According to DFT-r2SCAN, hexagonal YAuGe (P63mc) has an atomic volume of 20.9 Å^3/atom. Measurements on it find a volume of 20.52 Å³/atom (diffraction).
According to DFT-PBE, cubic La4Ir3 (I-43d) has an atomic volume of 26.1 Å^3/atom.
At the r2SCAN0 level, BaZnF4 (Cmc21) shows an atomic volume of 14.7 Å^3/atom. In experiments on it, the volume is 14.79 Å³/atom (10 K, diffraction).
At the DFT-r2SCAN level, orthorhombic Pd4CuHg2Sn (Cmmm) shows an atomic volume of 16.6 Å^3/atom.
According to optB86b-vdW, rhombohedral ErBr3 (erbium(III) bromide) (R-3) has an atomic volume of 33.3 Å^3/atom.
According to r2SCAN+U, orthorhombic CoFeVO4 (Imma) has an atomic volume of 10.6 Å^3/atom.
At the r2SCAN+D3 level, monoclinic MgF2·4H2O (P21/c) shows an atomic volume of 8.5 Å^3/atom.
According to r2SCAN+rVV10, Ruddlesden–Popper Cs2SnI2Cl2 (I4/mmm) has an atomic volume of 41.5 Å^3/atom.
At the r2SCAN+U level, triclinic Fe9O10 (P-1) shows an atomic volume of 10.4 Å^3/atom.
According to DFT-r2SCAN, tetragonal LiSmO2 (P4/mmm) has an atomic volume of 11.7 Å^3/atom.
At the DFT-r2SCAN level, tetragonal Mg3N2 (trimagnesium dinitride) (P-4m2) shows an atomic volume of 13.1 Å^3/atom.
According to DFT-r2SCAN, NaLiCa2F6 (R3) has an atomic volume of 13.3 Å^3/atom.
At the DFT-PBE level, tetragonal Cu2MoSe4 (I-42m) shows an atomic volume of 26.6 Å^3/atom.
At the r2SCAN+rVV10 level, orthorhombic CsYMgTe2S (Cmcm) shows an atomic volume of 33.3 Å^3/atom.
According to r2SCAN+rVV10, NaRhZn2P (P4/nmm) has an atomic volume of 16.2 Å^3/atom.
According to PBE+D3, triclinic CH4O2Se (P-1) has an atomic volume of 10.7 Å^3/atom.
According to DFT-r2SCAN, monoclinic Zn2Si2As3P (C2) has an atomic volume of 20.8 Å^3/atom.
At the DFT-r2SCAN level, Ac2Cu2O5 (P4/mbm) shows an atomic volume of 13.3 Å^3/atom.
According to DFT-PBE, VOF (P21/c) has an atomic volume of 11.2 Å^3/atom.
At the r2SCAN+rVV10 level, tetragonal Cs2WBr6 (cesium hexabromotungstate(IV)) (P4/mmm) shows an atomic volume of 33.0 Å^3/atom. Experimentally, Cs2WBr6 (Fm-3m) has a volume of 34.34 Å³/atom (diffraction).
At the DFT-PBE level, Li2MgIr (Fm-3m) shows an atomic volume of 14.1 Å^3/atom.
At the DFT-PBE level, tetragonal cerium dicarbide (I4/mmm) shows an atomic volume of 15.0 Å^3/atom. When it is measured, the volume is 16.21 Å³/atom (diffraction).
According to DFT-r2SCAN, Hf2Ge2TeSe (P4/nmm) has an atomic volume of 21.4 Å^3/atom.
According to DFT-r2SCAN, hexagonal TbAgIn (P63/mmc) has an atomic volume of 23.4 Å^3/atom.